Calculated properties

S3SeSn2 [C2/m, No. 12], 2D form, 1 layer / DFT (r2SCAN) / electron affinity: 5.2 eV
Bi3SbSe6 [P21/m, No. 11], (010) facet, 8.2 Å film / DFT-PBEsol / electron affinity: 4.0 eV
BiISe [P21/m, No. 11], 2D form, 2 layers / HSE06+D3 / electron affinity: 4.5 eV [observed: BiISe (Pnma): electron affinity = 4.1 eV (film, UPS ionisation energy minus the measured optical gap)]
O2Sr, slab model of the (100) surface, about 10 Å thick, with Se for the outermost O / HISS / electron affinity: 2.9 eV
Cs2AgAuCl6 [I4/mmm], (100) surface, 14.4 Å film / DFT-PBEsol / electron affinity: 5.2 eV
MoS3SeW [P2/m, No. 10], 2D form, 1 layer / DFT (LDA) (remark: doubtful) / electron affinity: 3.8 eV
Na2O3Ti [C2/c, No. 15], (001) facet, 7.5 Å film / hybrid DFT (HSE06) / electron affinity: 1.2 eV
AlCl6Sc [R3, No. 146], 2D form, 1 layer / DFT (r2SCAN) / electron affinity: 4.0 eV
In8S2SeTe5, 2D form / GAM (remark: doubtful) / electron affinity: 4.2 eV
Sb2STe2, neutral S vacancy (6-fold site) in a sheet, 40-atom cell / DFT (LDA) (remark: doubtful: the cells may differ in a second way, such as a distortion that only some of them made, so their differences needn't come from the stated change) / electron affinity: 4.7 eV
Cd4S5Zn [Imm2, No. 44], (010) facet, 10.2 Å film / PBEsol+D3(BJ) / electron affinity: 4.4 eV
HgO3V [P-1, No. 2], 2D form, 1 layer / DFT (LDA) / electron affinity: 5.8 eV
orthorhombic AgInS2, (100) facet, 10.5 Å film / hybrid DFT (HSE06) / electron affinity: 4.5 eV
GaIn7Se8 [Cm, No. 8], 2D form, 2 layers / N12 (remark: doubtful) / electron affinity: 4.2 eV
CaGeSr [P4/nmm, No. 129], (100) facet, 17.1 Å film / TASK / electron affinity: 1.3 eV
InGa5Te3Se3 [Cm], sheet, 2 layers / DFT (LDA) (remark: doubtful) / electron affinity: 3.8 eV
AgI3Pb [Cmc21, No. 36], 2D form, 1 layer / HSE06+D3(BJ) / electron affinity: 3.6 eV
CaPS3, 2D form / DFT (r2SCAN) / electron affinity: 4.1 eV
Pd3S8V2 [P-3m1, No. 164], 2D form, 3 layers / rVV10 / electron affinity: 5.5 eV
Cl2MnO2Sn2 [C2/m, No. 12], 2D form, 2 layers / DFT (LDA) (remark: not the ground state) / electron affinity: 4.2 eV
LaCuS2 [P3m1], (11-20) surface, 6.1 Å film / HSE12 / electron affinity: 2.3 eV
Cd2S5Zn3 [Cm, No. 8], (010) facet, 3.9 Å film / WC / electron affinity: 3.5 eV
Mg2RaS3 [Immm, No. 71], (010) facet, 7.8 Å film / r2SCAN+D4 / electron affinity: 2.4 eV
Cd5S3Se2 [Cm, No. 8], (010) facet, 6.3 Å film / HSE06@PBE / electron affinity: 3.9 eV